First-principles data

Al3GaN4 [P3m1, #156] / HSE06@PBE / calculated maximum bandgap in the neighbourhood of the Fermi energy: 4.736 eV / calculated HOMO-LUMO gap: 4.736 eV; vs experiment: Al3GaN4 (alloy, P63mc): band gap 5.2 eV (film, doped, 295 K, photoluminescence)
Pd2GeSi [Pmn21] / DFT-PBE / near-Fermi-level density of states (DOS, window half-width ≈ 0.2 eV): 0.244 states/eV per atom
O3-type sodium ferrite, As_O, 1 of 14 replaced / DFT-PBE (remark: not the ground state) / cell parameter a: 3.132 Å / unit-cell edge length c: 16.44 Å / ⟨d_NN⟩ (dopant site, 3-fold coordination): 2.356 Å / relative variation of the volume per atom: 6.101 %
YHg [Pm-3m], (110) surface, 15.6 Å film / DFT-PBEsol / E_vac − E_F: 3.6 eV
CaCr2O4 [I41/amd] / DFT-PBEsol / cell parameter a: 6.114 Å / unit-cell edge length c: 8.646 Å
Mo3WS8 [Pmm2, #25], neutral W_Mo (site 2 of 3), 24-site supercell / r2SCAN+D3(BJ) / calculated maximum bandgap in the neighbourhood of the Fermi energy: 0.978 eV / calculated HOMO-LUMO gap: 0.978 eV
Mo6W [C2/m, #12], (100) slab, 9.0 Å thin film / DFT-PBE / mean NN distance: 2.582 Å / slab thickness between the outermost nuclei: 7.374 Å / separation of the closest pair of atoms: 2.499 Å
tetragonal hafnium dioxide / DFT-PBE (remark: doubtful: it includes the strain energy of another functional's geometry) / enthalpy of formation: -3.4 eV atom⁻¹; vs experiment: HfO2 (phase not stated): formation enthalpy -1113 kJ/mol, or -3.8458 eV/atom (298 K)
AlInCu2O4 [C2/m, #12], (010) slab, 4.6 Å thin film / DFT-PBE / mean NN distance: 1.864 Å / slab thickness between the outermost nuclei: 3.323 Å / separation of the closest pair of atoms: 1.765 Å
Ge3SiO8 [Pmmm, #47], Bi_Ge (site 1 of 3), 1 of 9 replaced / mBJ / calculated maximum bandgap in the neighbourhood of the Fermi energy: 1.687 eV / calculated HOMO-LUMO gap: 0.000 eV
Al3BN4 [P-43m] / DFT-PBE / cell volume per atom: 9 Å^3/atom
vacancy-ordered double perovskite caesium hexachloroplatinate / DFT-r2SCAN / cell volume per atom: 31 Å^3/atom; vs experiment: volume 29.41 Å³/atom (diffraction)